DFT results

Q: What does DFT-r2SCAN give for InN (+1.5% [1-100] uniaxial strain, lateral dimensions fixed)?
A: The E(ε) − E(0) is 2.180 meV/atom and the applied uniaxial stress (σ > 0 for tension) is 3.273 GPa.

Q: What does DFT-PBE give for cubic B₆Cr₁₂Mn₁₁ [Fm-3m, #225]?
A: The magnetic moment is 0.04 μB/atom.

Q: What does DFT-PBE give for rh-In₂O₃ (+1% (10-10) biaxial strain, out-of-plane dimension fixed)?
A: The mean in-plane stress (negative in compression) is 3.121 GPa.

Task: estimate the DFT-PBEsol result for wurtzite AlN [P63mc] (-2.4% uniaxial strain along [11-20], other dimensions held).
Answer: reciprocal of the direction-averaged inverse hole effective mass 0.734 m0, E(ε) − E(0) 7.582 meV/atom and applied uniaxial stress (σ > 0 for tension) -9.687 GPa

Task: estimate the DFT-PBEsol result for cubic AlCaHgLi [F-43m, #216].
Answer: volume per atom 19.5 Å3/atom

Task: estimate the HSE06@PBE result for trigonal AlGa₂InO₆ [P-3m1, #164].
Answer: calculated smallest valence-to-conduction band gap at the same k-point 3.852 eV

Task: estimate the DFT (LDA) result for tetragonal GeLaO₄Y [I4mm, #107] (remark: doubtful: it includes the strain energy of another functional's geometry).
Answer: E_f -2.85 eV per atom

Task: estimate the DFT-r2SCAN result for orthorhombic Al₂N₆Sc₃Y [Pmm2, #25].
Answer: volume per atom 11.1 Å3/atom

Q: What does SCAN give for SnGeO4 [R-3m] (remark: doubtful: it includes the strain energy of another functional's geometry)?
A: The E_f is -1.47 eV per atom.

Task: estimate the DFT-PBE result for monoclinic B₂CoMnNi₂ [Cm, #8] (remark: doubtful: it includes the strain energy of another functional's geometry).
Answer: E_f -0.25 eV per atom

Q: What does PBE+U give for tetragonal Cr₂MgO₄ [I4₁/amd, #141]?
A: The volume per atom is 10.8 Å3/atom.
As measured, Cr2MgO4 (I41/amd) has a volume of 10.31 Å³/atom (diffraction).

Q: What does rev-vdW-DF2 give for cubic Br₄Ge [P-43m, #215]?
A: The volume per atom is 35.6 Å3/atom.
Measurements on Br4Ge (P21/c) find a volume of 34.68 Å³/atom (93 K, diffraction).

Task: estimate the DFT (LDA) result for monoclinic AsP₂ [P2₁/m, #11].
Answer: N(E) within ~0.4 eV of EF 0.328 states/eV per atom

Q: What does SevenNet-l3i5 (machine-learned potential) give for orthorhombic Si₃Sn [Fmm2, #42] (under biaxial strain of -1.5% in the (010) plane)?
A: The E(ε) − E(0) is 3.981 meV/atom and the mean in-plane stress (negative in compression) is -1.731 GPa.

Q: What does PET-OMat-S (machine-learned potential) give for orthorhombic AuPdSn₈ [C222, #21]?
A: The Voigt–Reuss–Hill shear modulus is 15.65 GPa and the polycrystalline Young's modulus (Hill) is 42.52 GPa.

Task: estimate the DFT-PBE result for a freestanding sheet of Pt₃S₃SeTe₂ (both in-plane lattice constants changed by -1%) (remark: doubtful).
Answer: EA 3.88 eV